First-principles data

Formula & Space group & System & Functional & Result & measured \\
\hline
monoclinic GdAl₂₂Si₆BO₄₈ & Pm, #6 & - & r2SCAN & enthalpy of formation -3.16 eV/atom & - \\
monoclinic Cs₂MgGeTe₂Se₂ & Cc, #9 & - & HSE06+D3 & enthalpy of formation -0.99 eV/atom & - \\
orthorhombic Al₅Mo₇N₁₄ & Cmcm, #63 & - & PBEsol & enthalpy of formation -0.95 eV/atom & - \\
triclinic Y₇MoSi₈O₂₈ & P1, #1 & pH: 7 & a Pourbaix diagram (r²SCAN, with tabulated energies of ions and oxides) & energy above the Pourbaix hull at pH = 7 and E = 1.23 V 0.12 eV/atom; atomic fraction lost to dissolution or gas evolution at pH 7 and 1.23 V (excluding O and H) 100 %; PBR based on oxygen-containing solid products (pH 7, 1.23 V) 0.0 & - \\
In3SbS2 & Pmn21 & - & HSE06 & calculated band gap Eg 0.00 eV & - \\
CdAl2SiP4 & Pmn21 & - & HSE06 & calculated Eg^dir 2.64 eV; calculated band-gap energy (incl. SOC) 2.41 eV & - \\
hexagonal Ti₃PtC₂ & P6₃/mmc, #194 & - & r2SCAN & density 8.27 g cm⁻³; energy relative to competing phases 36 meV atom⁻¹; cohesive energy Ec 6.79 eV/atom; DOS(EF) 0.58 per eV per atom & - \\
(1 0 0) orthorhombic Co₂O₃ surface & Pbcn, #60 & no spin & r²SCAN+U & surface energy σ 1.61 J/m2 & - \\
TaReO6 & Pc & - & r2SCAN & calculated band gap Eg 0.57 eV & - \\
triclinic ordered Hf₀.₇₅Ti₀.₂₅O₂ & P1̄, #2 & Cu interstitial defect (Cuᵢ) & r²SCAN, against HSE06's band edges & position of the defect's donor level below E_CBM 0.67 eV; depth ΔE of the deepest defect level from the closer of Ec and Ev 2.24 eV & - \\
(101̄0) hexagonal CuSc₃SiS₇ surface & P6₃, #173 & - & r2SCAN & ionization energy 5.73 eV & - \\
orthorhombic LaTiO₃ & Pnma, #62 & - & HSE06 & calculated Eg^dir 1.84 eV & band gap = 0.2 eV (orthorhombic perovskite, Pbnm) \\